With vdW-DF-cx, we obtain for COTe (R3m) (+2% uniaxial strain along [11-20]) an average volume per atom of 28.1 Å³ per atom. With SCAN+rVV10, we obtain for Tl2NbO3F (I4mm, no. 107) (-1% uniaxial strain along [100]) (remark: doubtful) an electron band mass of 0.48 m₀. Calculations on NaCa4Ta3O12 (Im-3m, no. 229) with DFT-PBEsol (remark: doubtful) yield a harmonic mean of the directional hole effective masses of 2.788 m₀. Calculations on BaSrHgGe (F-43m, no. 216) (on the lattice of BaSrHgSn) with PET-OMAD-S (machine-learned potential) yield a polycrystalline P-wave velocity of 2.639 km/s, a S-wave velocity of the polycrystalline material of 1.576 km/s and a θD from the mean sound velocity of 161.2 K. Calculations on ordered Ta2Se0.25S0.75 (I4mm, no. 107) (at 3 GPa) with BEEF-vdW yield a mean density of states in a window of roughly ±0.4 eV centred on EF of 0.554 states/eV per atom. With HSEsol+SOC, we obtain for Hf3Ge2 (P4/mbm, no. 127) (-2.4% biaxial strain in the (001) plane) a theoretical VBM–CBM gap of 0.00 eV. Measurements on unstrained Hf3Ge2 (P4/mbm) find a band gap of 0 eV (metallic, no gap). Calculations on B2 CoFe (+1.5% biaxial strain in the (110) plane) with hybrid DFT (HSE06) yield a mean density of states in a window of roughly ±0.2 eV centred on EF of 0.156 states/eV per atom, a DOS spin polarization near EF of 49.73 % and a maximum local spin moment of 3.309 μ_B. Experimentally, unstrained CoFe (Pm-3m) has an ordered moment of 2.9 μB (for Fe). Calculations on Hf4WN4 (I4/m, no. 87) with DFT (r2SCAN) yield a ρ_calc of 14.44 g/cc, an avg. NN distance rNN of 2.190 Å, an a-axis lattice constant of 6.974 Å, a c-axis lattice parameter of 4.510 Å and an average W-site bond length (4 nearest neighbors) of 2.229 Å. With TASK, we obtain for cinnabar-type HgSe (+3.6% shear strain between [11-20] and [1-100]) a harmonic mean of the directional hole effective masses of 0.875 m₀ and a median ħω of optical transitions of 4.367 eV. Measurements on unstrained HgSe (zinc blende, F-43m) find a hole mass of 0.78 m_e (single value). Calculations on W2TiSi2C5 (P3m1, no. 156) with DFT (LDA) (remark: doubtful: the average over energy may be far from the value at the Fermi level itself, and can even change the other way) yield a mean density of states in a window of roughly ±0.2 eV centred on EF of 0.513 states/eV per atom. Calculations on AlHf2NbO8 (I-4m2, no. 119) with HSE06+BSE yield a reflectance R at λ = 589 nm of 13.69 % and an index of refraction n for 589 nm light of 2.175. With hybrid DFT (HSE06), we obtain for MnCr2SiSe6 (R3, no. 146) (+2% biaxial strain in the (0001) plane, other dimensions held) an avg. NN distance rNN of 2.519 Å, a smallest first-neighbour distance of manganese of 2.630 Å and a longest Mn bond length in the first coordination shell of 2.779 Å.